Simulation summary

Within vdW-DF, hexagonal WMoSe4 (P-6m2) (+1.6% (0001) biaxial strain, out-of-plane dimension fixed) is found to have a harmonic average of the effective mass of holes over crystal directions of 0.789 m_e. monoclinic MnNbSn2 (P2_1) was studied in PET-OMat-S (machine-learned potential), where its Hill shear modulus equals 22.70 GPa and its Young's modulus (Voigt–Reuss–Hill average) equals 62.50 GPa. Within LDA+U, orthorhombic CuF2 (Pbca) (uniaxial strain ε = +1% along [100]) is found to have a net magnetization of 0.00 μB per atom. trigonal CsAg3O2 (P-3m1) was studied in SevenNet-l3i5 (machine-learned potential), where its elastic modulus C11 equals 32.20 GPa, its elastic modulus C12 equals 24.42 GPa, its elastic modulus C13 equals 11.58 GPa, its elastic modulus C33 equals 18.15 GPa and its elastic modulus C44 equals 2.01 GPa. As measured, SiO2 (C2221) has a volume of 15.08 Å³/atom (diffraction). orthorhombic tridymite (SiO2) (C222_1) was studied in AM05, where its average volume per atom equals 13.9 Å³/atom. Within DFT (PBE), trigonal Cu4AlGa3O8 (P-3m1) ((0001)-plane biaxial strain: +1.2%) is found to have a strain energy of 2.396 meV atom⁻¹ and a half-trace of the in-plane stress tensor (compression negative) of 3.135 GPa. Within PET-OMAD-S (machine-learned potential), tetragonal Al4PAs3 (I-42m) is found to have a bulk elastic modulus of 71 GPa. tetragonal K2ClBr (P4/mmm) (under 4.5 GPa pressure) was studied in SCAN, where its harmonic average of the effective mass of holes over crystal directions equals 1.154 m_e. tetragonal MgZnF4 (P-42_1m) was studied in DFT (PBE), where its lowest optical-branch frequency at the BZ center (negative for an imaginary mode) equals 70.12 cm^-1. rhombohedral WSTe (R3m) was studied in rVV10 (remark: doubtful: it includes the strain energy of another functional's geometry), where its formation energy from the elements equals -0.13 eV/atom. trigonal Ta3W3C4 (P3m1) was studied in DFT-LDA (remark: doubtful: it includes the strain energy of another functional's geometry), where its formation energy from the elements equals -0.24 eV/atom. tetragonal LiSr2CoN2 (P4_2/mnm) (FM) was studied in DFT-LDA (remark: doubtful: it includes the strain energy of another functional's geometry), where its formation energy from the elements equals -0.89 eV/atom. Measurements on HCrO2 (bracewellite, Pnma) find a density of 4.286 g/cm³ (X-ray density). Within DFT-LDA, orthorhombic HCrO2 (Cmcm) is found to have a volumetric mass density of 4.345 g/cc, a mean nearest-neighbour distance of 1.580 Å, a unit-cell edge length a of 2.954 Å, a b-axis length of 11.48 Å, a c of 3.832 Å and a mean distance between the chromium site and the 6 closest atoms of 1.964 Å. Within DFT (PBE), a sheet of NiO8I2 is found to have an electron affinity χ of 6.86 eV. Within DFT (PBE), monoclinic Pd2GeSi (P2_1/m) (uniaxial strain ε = +2.25% along [010]) is found to have a unit-cell edge length a of 5.688 Å, a b-axis length of 3.582 Å, a c of 6.240 Å, a volumetric mass density of 8.191 g/cc, a mean nearest-neighbour distance of 2.475 Å and a min. Pd–1NN distance of 2.439 Å. Within BLYP, rhombohedral Sc2InAlO6 (R3) ((0001)-plane biaxial strain: -2%) is found to have a calculated minimum direct band gap of 4.347 eV.